- rhombohedral CsO3RbSn2 in R-3m, at a pressure of 4.5 GPa: LDA volume 21 Å³ per atom
- cubic Ba2O6PbZr in Fm-3m, uniaxial strain ∥ [111]: -1%: PET-MAD-S 1.6 (machine-learned potential) volume 15 Å³ per atom
- monoclinic CaCdF2H2O2 in Pm: r²SCAN+D3(BJ)-ATM volume 12 Å³ per atom
- tetragonal Al3Rh2Ti in P4/mmm: HSE06 volume 14 Å³ per atom
- orthorhombic ordered Ge1.5Si1.5C in Pmm2, at a pressure of 6 GPa: GFN1-xTB (tight binding) volume 16 Å³ per atom
- tetragonal CoTa2 in I4/mcm: rVV10 volume 16 Å³ per atom [experiment: volume 15.49 Å³/atom (diffraction)]
- tetragonal ordered MgMnSi0.75Ge0.25 in I4mm, uniaxial strain ∥ [110]: +1%: PET-OMat-S (machine-learned potential) (remark: not the ground state) volume 16 Å³ per atom
- tetragonal AlBe2CuTe4 in I-42m, at a pressure of 3 GPa: PBEsol volume 23 Å³ per atom
- monoclinic C4Si3Ti in Cm: r²SCAN+D3(BJ)-ATM volume 11 Å³ per atom
- rhombohedral ordered In0.5Ga0.5S0.75Se0.25 in R3m: r²SCAN+D3(BJ) volume 25 Å³ per atom
- Ti4NbS5Se5 in P3m1: r²SCAN+rVV10 volume 21 Å³ per atom
- tetragonal Al6CuPt in P4/mmm: r2SCAN volume 15 Å³ per atom
- cubic AlCuY2 in Fm-3m: HSE06 volume 23 Å³ per atom
- trigonal ordered WS0.25Se1.75 in P3m1: r²SCAN+rVV10 volume 21 Å³ per atom
- cubic Mo2NbTi in F-43m: LDA volume 15 Å³ per atom
- trigonal Ge2SSnTe2 in P3m1, at a pressure of 1 GPa: PBEsol volume 25 Å³ per atom
- gamma′-Ni3Al in Pm-3m, +0.8% biaxial strain in the (001) plane: PBEsol volume 11 Å³ per atom
- Zr5NbAu2 in P-4m2: PET-OMat-S (machine-learned potential) volume 21 Å³ per atom
- rhombohedral Bi4SSe2 in R-3m, at a pressure of 3 GPa: LDA volume 27 Å³ per atom
- Sc3IrGa2AlGe2 in Amm2: MS-PBEl volume 18 Å³ per atom
- AlB2-type titanium diboride in P6/mmm: r²SCAN+rVV10 volume 9 Å³ per atom [experiment: volume 8.55 Å³/atom (diffraction)]
- hexagonal Pd5Pt in P-6m2: SCAN volume 15 Å³ per atom
- trigonal Bi2In2S5 in P-3m1: HSE06+D3(BJ) volume 23 Å³ per atom
- hexagonal AgAl3CuNiZr3 in P-6: r2SCAN volume 17 Å³ per atom